| Crystal | Symmetry | Case | Functional | Result | measured |
|---|---|---|---|---|---|
| Ge7C | P3m1 | +1.6% biaxial strain in the (0001) plane | r2SCAN meta-GGA | unit-cell edge length a 3.887 angstrom; unit cell dimension c 12.64 angstrom; density 5.225 g/cc; mean nearest-neighbor separation 2.301 angstrom; minimum first-shell distance around C 2.015 angstrom; longest C bond length in the first coordination shell 2.317 angstrom | - |
| cubic perovskite ZrBaO$_{3}$ | - | - | GGA-PBE | unit-cell edge length a 4.228 angstrom; density 6.075 g/cc; mean nearest-neighbor separation 2.289 angstrom; minimum first-shell distance around O 2.114 angstrom; longest O bond length in the first coordination shell 2.114 angstrom | a = 4.182 Å (cubic perovskite), density = 6.26 g/cm³ (cubic, theoretical (X-ray) density) |
| GeSb$_{2}$Se$_{4}$ | No. 119 | external pressure of 1 GPa | GGA-PBEsol | unit-cell edge length a 5.620 angstrom; unit cell dimension c 11.07 angstrom; density 6.006 g/cc; mean nearest-neighbor separation 2.773 angstrom | - |
| ordered Zr$_{0.75}$Hf$_{0.25}$O$_{2}$ | No. 115 | +1.5% equibiaxial strain in (110) | GGA-PBEsol | unit-cell edge length a 3.590 angstrom; unit cell dimension c 10.48 angstrom; density 7.131 g/cc; mean nearest-neighbor separation 2.068 angstrom; minimum first-shell distance around O 2.068 angstrom; longest O bond length in the first coordination shell 2.070 angstrom | - |
| SnSi$_{5}$C$_{6}$ | No. 8 | -2.4% equibiaxial strain in (001) | r2SCAN meta-GGA | unit-cell edge length a 11.48 angstrom; unit cell dimension b 3.074 angstrom; unit cell dimension c 7.607 angstrom; density 4.250 g/cc; mean nearest-neighbor separation 1.880 angstrom; minimum first-shell distance around Sn 2.048 angstrom | - |
| Zn$_{2}$V$_{3}$FeO$_{8}$ (zinc vanadium iron oxide) | No. 12 | - | PBE+U | unit-cell edge length a 10.49 angstrom; unit cell dimension b 6.033 angstrom; unit cell dimension c 6.043 angstrom; conventional unit cell angle β 125.0 deg | - |
| K$_{2}$Ni$_{4}$O$_{7}$ (potassium nickel oxide) | No. 162 | - | PBE+U | unit-cell edge length a 5.154 angstrom; unit cell dimension c 6.775 angstrom | - |
| Pt2CoNi2Al5 | C2/m | -0.8% uniaxial strain along [010] | GGA-PBEsol | unit-cell edge length a 12.80 angstrom; unit cell dimension b 4.075 angstrom; unit cell dimension c 5.127 angstrom; density 9.151 g/cc; mean nearest-neighbor separation 2.480 angstrom; minimum first-shell distance around Al 2.450 angstrom | - |
| K6TaNbSe16 | C2 | - | GGA-PBE | unit-cell edge length a 13.43 angstrom; unit cell dimension b 8.593 angstrom; unit cell dimension c 13.43 angstrom; density 3.862 g/cc; mean nearest-neighbor separation 2.653 angstrom; conventional unit cell angle β 100.5 deg | - |
| Ni$_{3}$IrGeSi$_{3}$ | No. 146 | external pressure of 4.5 GPa | GGA-PBEsol | unit-cell edge length a 6.414 angstrom; unit cell dimension c 7.956 angstrom; density 9.231 g/cc; mean nearest-neighbor separation 2.376 angstrom; mean distance between the nickel site and the 13 closest atoms 2.603 angstrom | - |
| Ti2ZrMoC4 | C2/m | - | r2SCAN meta-GGA | unit-cell edge length a 10.37 angstrom; unit cell dimension b 3.136 angstrom; unit cell dimension c 5.433 angstrom; density 6.318 g/cc; mean nearest-neighbor separation 2.178 angstrom; conventional unit cell angle β 100.2 deg | - |
| RuNiGe$_{2}$ (ruthenium nickel germanide) | No. 4 | -1.6% equibiaxial strain in (010) | GGA-PBEsol | unit-cell edge length a 4.621 angstrom; unit cell dimension b 4.852 angstrom; unit cell dimension c 4.659 angstrom; density 9.698 g/cc; mean nearest-neighbor separation 2.402 angstrom; minimum first-shell distance around Ru 2.414 angstrom | - |
| HfZrPbSrO$_{6}$ | No. 82 | - | GGA-PBEsol | unit-cell edge length a 5.742 angstrom; unit cell dimension c 8.319 angstrom; density 7.998 g/cc; mean nearest-neighbor separation 2.182 angstrom | - |
| B27 FeB | - | FM ordering | GGA-PBE | unit-cell edge length a 5.410 angstrom; unit cell dimension b 2.946 angstrom; unit cell dimension c 3.995 angstrom; density 6.953 g/cc; mean nearest-neighbor separation 1.965 angstrom | FeB (Pnma): a = 5.51, b = 2.95, c = 4.06 Å (powder, room-temperature XRD, on the paper's own axes); FeB (orthorhombic, Pnma): density = 6.7 g/cm³ |
| tetragonal GeBiSbTe₄ | #119 | P = 1 GPa | GGA-PBE | unit-cell edge length a 6.139 angstrom; unit cell dimension c 12.04 angstrom; density 6.690 g/cc; mean nearest-neighbor separation 3.022 angstrom; minimum first-shell distance around Sb 3.058 angstrom; longest Sb bond length in the first coordination shell 3.072 angstrom | - |
| alpha-Ti$_{3}$C$_{2}$Si | - | - | GGA-PBEsol | unit-cell edge length a 3.042 angstrom; unit cell dimension c 17.58 angstrom; density 4.615 g/cc; mean nearest-neighbor separation 2.190 angstrom | a = 3.065, c = 17.635 Å (diffraction), density = 4.53 g/cm³ (theoretical (X-ray) density) |
| Hg$_{2}$MoO$_{4}$ (mercury molybdenum oxide) | - | two-dimensional crystal | GGA-PBE | unit-cell edge length a 5.006 angstrom; unit cell dimension b 8.012 angstrom; mean nearest-neighbor separation 1.911 angstrom; z$_{max}$ − z$_{min}$ of the atomic positions 4.555 angstrom | - |
| SnSi$_{2}$O$_{6}$ | No. 21 | - | GGA-PBEsol | unit-cell edge length a 5.217 angstrom; unit cell dimension b 9.535 angstrom; unit cell dimension c 5.870 angstrom; density 3.081 g/cc; mean nearest-neighbor separation 1.653 angstrom | - |
| SrSnNbTiO6 | F-43m | at 7.5 GPa | GGA-PBE | unit-cell edge length a 7.904 angstrom; density 5.961 g/cc; mean nearest-neighbor separation 2.130 angstrom; minimum first-shell distance around Nb 1.991 angstrom; longest Nb bond length in the first coordination shell 1.991 angstrom; dilatation ΔV/V -3.929 % | - |
| Na$_{3}$Cu$_{5}$O$_{4}$ (sodium copper oxide) | No. 8 | -1.6% equibiaxial strain in (001) | GGA-PBEsol | unit-cell edge length a 5.636 angstrom; unit cell dimension b 5.945 angstrom; unit cell dimension c 9.719 angstrom; density 4.615 g/cc; mean nearest-neighbor separation 1.936 angstrom; minimum first-shell distance around O 1.780 angstrom | - |
| ordered Sn$_{1.5}$Ge$_{2.5}$C | No. 44 | - | GGA-PBE | unit-cell edge length a 3.905 angstrom; unit cell dimension b 3.914 angstrom; unit cell dimension c 28.67 angstrom; density 5.633 g/cc; mean nearest-neighbor separation 2.348 angstrom; minimum first-shell distance around Ge 2.191 angstrom | - |
| ordered In$_{0.5}$Al$_{0.5}$ | No. 166 | external pressure of 8 GPa | GGA-PBEsol | unit-cell edge length a 3.049 angstrom; unit cell dimension c 14.06 angstrom; density 6.239 g/cc; mean nearest-neighbor separation 2.931 angstrom; minimum first-shell distance around Al 2.931 angstrom; longest Al bond length in the first coordination shell 3.049 angstrom | - |
| Cu3Au-type Ag$_{3}$Au | - | - | GGA-PBEsol | unit-cell edge length a 4.054 angstrom; density 12.98 g/cc; mean nearest-neighbor separation 2.866 angstrom | - |
| KMgScN2 | P-4m2 | - | GGA-PBEsol | unit-cell edge length a 3.898 angstrom; unit cell dimension c 6.204 angstrom; density 2.403 g/cc; mean nearest-neighbor separation 2.293 angstrom; minimum first-shell distance around Mg 2.118 angstrom; longest Mg bond length in the first coordination shell 2.118 angstrom | - |
| rock-salt CdSe | - | - | GGA-PBEsol | unit-cell edge length a 5.629 angstrom; density 7.127 g/cc; mean nearest-neighbor separation 2.815 angstrom | CdSe (hexagonal 6mm, P63mc): density = 5.684 g/cm³ |
| LaY3O6 | Cm | -0.8% uniaxial strain along [001] | GGA-PBEsol | unit-cell edge length a 13.33 angstrom; unit cell dimension b 3.694 angstrom; unit cell dimension c 6.443 angstrom; density 5.984 g/cc; mean nearest-neighbor separation 2.248 angstrom; minimum first-shell distance around La 2.310 angstrom | - |
| ordered W$_{0.75}$Mo$_{0.25}$S$_{0.75}$Se$_{1.25}$ | No. 156 | -1% uniaxial strain parallel to [11-20] | PBE+D3(BJ) | unit-cell edge length a 3.227 angstrom; unit cell dimension c 25.10 angstrom; density 8.399 g/cc; mean nearest-neighbor separation 2.467 angstrom; minimum first-shell distance around Se 2.521 angstrom; longest Se bond length in the first coordination shell 2.537 angstrom | - |
| D03 GaFe$_{3}$ | No. 225 | external pressure of 5 GPa | GGA-PBEsol | unit-cell edge length a 5.654 angstrom; density 8.721 g/cc; mean nearest-neighbor separation 2.448 angstrom; mean distance between the gallium site and the 8 closest atoms 2.448 angstrom | GaFe3 (Fm-3m) at ambient pressure: a = 5.812 Å |
| ordered ZnGe$_{0.5}$Si$_{0.5}$N$_{2}$ | No. 7 | +1.5% equibiaxial strain in (010) | GGA-PBEsol | unit-cell edge length a 5.186 angstrom; unit cell dimension b 5.292 angstrom; unit cell dimension c 8.243 angstrom; density 5.421 g/cc; mean nearest-neighbor separation 1.844 angstrom; minimum first-shell distance around Zn 2.036 angstrom | - |
| Na$_{6}$MnV$_{2}$F$_{18}$ (sodium manganese vanadium fluoride) | No. 1 | - | PBE+U | unit-cell edge length a 4.718 angstrom; unit cell dimension b 9.615 angstrom; unit cell dimension c 9.615 angstrom | - |
| ilmenite FeTiO$_{3}$ | No. 148 | - | GGA-PBE | unit-cell edge length a 5.090 angstrom; unit cell dimension c 14.10 angstrom; density 4.777 g/cc; mean nearest-neighbor separation 1.939 angstrom; minimum first-shell distance around Ti 1.908 angstrom; longest Ti bond length in the first coordination shell 2.099 angstrom | a = 5.09, c = 14.06 Å (E2_2), density = 4.72 g/cm³ |
| SrMnCoAs$_{2}$ (strontium manganese cobalt arsenide) | No. 119 | - | GGA-PBEsol | unit-cell edge length a 3.893 angstrom; unit cell dimension c 11.80 angstrom; density 6.524 g/cc; mean nearest-neighbor separation 2.503 angstrom; minimum first-shell distance around As 2.322 angstrom; longest As bond length in the first coordination shell 2.322 angstrom | - |